Computed values

Crystal; Space group; Method; Remark; Atomic volume [Å³ per atom]; measured
In3AlP2As2; Fmm2; SevenNet-0 (machine-learned potential); -; 26; -
HfRuSb; F-43m; PET-OMat-S (machine-learned potential); -; 21; -
Pb₃SSe₂; P2₁/m; vdW-DF-C09; -; 28; -
monoclinic zinc tungsten oxide; -; HSE06; -; 11; volume = 11.07 Å³/atom (293 K, diffraction)
Fe₅Pt₄Ni; Pmmm; EAM (force field); -; 12; -
SrAuSbSe₃; P2₁/m; PBEsol; -; 25; -
Co₂NiPtB₄; Cm; HSEsol+SOC; -; 8; -
Ti5Zn4Al; P4/mmm; PBEsol; -; 15; -
BiSbV₂O₈; Pnc2; r²SCAN; -; 13; -
Sr2CaSe3; Cmcm; PBEsol; -; 29; -
Ni8In3AuZn4; Immm; r²SCAN; -; 13; -
RuRh₄; R-3m; r²SCAN; -; 14; -
MgCd₂ZnTe₄; Cm; LDA; -; 32; -
MoTe2; P-6m2; r²SCAN+rVV10; -; 26; MoTe2 (P63/mmc): volume = 24.96 Å³/atom (diffraction)
LaRh₄Sn₆; I-42m; PET-OMat-S (machine-learned potential); -; 22; -
Ba₂ZrMnO₆; Fm-3m; MACE-MPA-0 (machine-learned potential); not the ground state; 14; -
Sr₃InAlSi₂; Imm2; r²SCAN; -; 29; -
Ni3S2; R32; PET-OMat-S (machine-learned potential); -; 13; volume = 13.60 Å³/atom (diffraction)
La₃Pd₂Ge₂; Immm; HSE06; -; 26; -
ScZr₅Zn₄; P4/mmm; PET-MAD-S 1.6 (machine-learned potential); doubtful: it relaxed to a cell whose proportions differ from the given one's by over 8%; 20; -
hexagonal lanthanum sesquioxide; P-3m1; PBEsol; -; 16; La2O3 (Ia-3): volume = 18.62 Å³/atom (diffraction)
Ta₂NbWC₂; P3m1; r²SCAN; -; 14; -
In2Bi3Sb; P-6m2; r²SCAN+rVV10; -; 30; -
PrAsTe; Pnma; PET-OMat-S (machine-learned potential); -; 28; volume = 26.90 Å³/atom (153 K, diffraction)